DFT results

At the HSE06 level, VTi2SiC4 (P3m1) shows a calculated band gap of 0.00 eV. At the DD-RSH-CAM+SOC level, beta-Lu₂Si₂O₇ (+1.5% biaxial strain in the (100) plane) shows a calculated band gap of 8.67 eV. Experimentally, unstrained Lu2Si2O7 (C2/m) has an optical gap of 7.15 eV (10 K, exciton peak in synchrotron VUV luminescence excitation). At the WC level, Ge₂N₂O (No. 139) shows a calculated band gap of 0.00 eV. According to GW (G₀W₀@r2SCAN), Na₂Tl₃Br₅ (No. 12) has a calculated band gap of 4.16 eV. According to HSE06, 2H-SiC (-3% uniaxial strain along [0001]) has a calculated band gap of 3.27 eV. As measured, unstrained SiC (2H, P63mc) has a band gap of 3.2 eV. At the HSEsol level, CuZnHgBS₄ (No. 82) shows a calculated band gap of 1.98 eV. According to r²SCAN, CsInW₂O₈ (No. 164) (-1% biaxial strain in the (10-10) plane) has a calculated band gap of 5.25 eV. According to MS-PBEl, MgMo₂O₄ (No. 227) has a calculated band gap of 0.00 eV. According to HSE06, LaWN₃ (No. 11) has a calculated band gap of 2.63 eV. As measured, LaWN3 (R3c) has a band gap of 1.2 eV (powder). According to r2SCANh, β-cristobalite SiO₂ (No. 122) (+2.4% shear strain between [110] and [001]) has a calculated band gap of 7.40 eV. When unstrained SiO2 (phase not stated) is measured, the band gap is 9.0 eV (300 K). At the MS1 level, WMoC (P-3m1) shows a calculated band gap of 0.00 eV. According to HSE06, HfZrTiN₃ (No. 156) has a calculated band gap of 0.00 eV. At the DD-RSH-CAM level, Zr₂TaNbO₈F₂ (No. 3) (+0.75% biaxial strain in the (001) plane) shows a calculated band gap of 6.27 eV. According to HSEsol, alpha-SnO has a calculated band gap of 0.32 eV. Measurements on it find a band gap of 0.7 eV. At the LMBJ level, YAlI₄ (No. 12) shows a calculated band gap of 0.77 eV. At the RS-DDH level, AlGa3Se2S2 (Pm) shows a calculated band gap of 2.46 eV. According to HSE06, Sn₆SiC (No. 156) (+1.5% biaxial strain in the (0001) plane) has a calculated band gap of 0.00 eV. According to HSE06, wurtzite CdS (P63mc) (+3% uniaxial strain along [0001]) has a calculated band gap of 1.88 eV. In the lab, unstrained CdS (hexagonal, P63mc) shows a band gap of 2.42 eV. At the r²SCAN level, ordered In₀.₂₅Al₀.₇₅Sb (No. 25) (+1.6% uniaxial strain along [100], other dimensions held) shows a calculated band gap of 1.14 eV. At the HSE06 level, CoPt₄ (No. 87) shows a calculated band gap of 0.00 eV. According to HSE06, Al₂B₃P₄Sb (No. 160) has a calculated band gap of 1.07 eV. At the HSE06 level, ordered Sr₀.₇₅Ca₀.₂₅Ag₂ (No. 8) shows a calculated band gap of 0.00 eV. At the rVV10 level, SnAsSe (No. 52) shows a calculated band gap of 0.79 eV. According to PBEsol, Cs2CaThSe4 (P2/m) has a calculated band gap of 1.77 eV. At the sX-LDA level, HfPtCu₄ (No. 216) shows a calculated band gap of 0.00 eV. According to r²SCAN, ZnAlBO₄ (No. 82) (at 4 GPa) has a calculated band gap of 4.92 eV. At the DD-PBE0 level, SrCaLaTaO6 (Cm) shows a calculated band gap of 5.81 eV. According to MN12-SX, LiBC (No. 187) has a calculated band gap of 0.00 eV. According to HSE06, TiWCN (No. 109) has a calculated band gap of 0.00 eV. At the HISS level, Al₂GaP₃Ge₃S₃ (No. 157) shows a calculated band gap of 1.88 eV. At the WC level, RbLi₂Sb (No. 38) shows a calculated band gap of 0.64 eV. At the HSE06 level, BaFeRhP2 (I-4m2) (+1% uniaxial strain along [001]) shows a calculated band gap of 0.00 eV.